Formula, Symmetry, Method, Incompressibility [GPa], Elastic shear modulus [GPa], Modulus of elasticity [GPa], measured
gallium(III) arsenate, I-4, r2SCAN, 25, 15, 39, -
normal spinel dimagnesium titanate, -, r2SCAN, 167, 89, 226, "bulk modulus 152 GPa (cubic inverse spinel, ultrasonic measurements)"
CdHg₂I₂Te₂, I2₁2₁2₁, r2SCAN+rVV10, 18, 7, 18, -
BaPt₂, Fd-3m, r2SCAN, 116, 41, 110, -